| formula | space group | case | theory | result | experimental value |
|---|---|---|---|---|---|
| Bi5NiPd10Te7 | P3m1 | - | DFT (r2SCAN) | formation energy per atom -0.32 eV per atom | - |
| triclinic Sr₂₃CePoTe₇O₄₈ | P1, #1 | - | r2SCANh | formation energy per atom -2.54 eV per atom | - |
| monoclinic MgTaNbO₆ | Cm, #8 | - | r2SCAN0 | formation energy per atom -3.09 eV per atom | - |
| orthorhombic HfZr₂ | Cmcm, #63 | - | DFT (r2SCAN) | mean atomic volume 23.1 Å³ per atom | - |
| rhombohedral BeGa₂O₄ | R3̄, #148 | - | hybrid DFT (HSE06) | computed bandgap 4.99 eV | - |
| Sr3LuScO6 | R-3c | - | PBEsol ΔSCF, scaled to measurement | estimated E_abs (Ce³⁺, lowest 4f→5d) 1.96 eV | - |
| orthorhombic BaCe₂O₄ | Pnma, #62 | - | DFT (r2SCAN) | ρ 6.58 g/cc; energy above the convex hull of competing phases -35 meV atom⁻¹; cohesive energy per atom 6.48 eV per atom | - |
| orthorhombic PbInF₇ | Pmmn, #59 | - | HSE06+D3 | total magnetic moment per atom 0.00 μ_B/atom | - |
| orthorhombic WNiPt | Ama2, #40 | - | DFT (r2SCAN) | ρ 17.63 g/cc; energy above the convex hull of competing phases 4 meV atom⁻¹; cohesive energy per atom 6.31 eV per atom; Fermi-level density of states 0.43 per eV per atom | - |
| In2S3 | Cc | - | HSE06+D3 | formation energy per atom -0.66 eV per atom | In2S3 (I41/amd): formation enthalpy -355.6 kJ/mol (298 K) |
| diamond cubic Si | Fd3̄m, #227 | (100) surface | r2SCAN+rVV10 | semilocal electron affinity χ = E_vac − EC 4.44 eV; semilocal IP 5.17 eV | electron affinity 3.83 eV ((100) face, angle-resolved UPS), ionisation energy 5.3 eV (diamond, single crystal, (100) face, clean 2x1 reconstructed surface) |
| Ag2ZnGeS4 | Pc | - | DFT (r2SCAN) | mean atomic volume 21.5 Å³ per atom | - |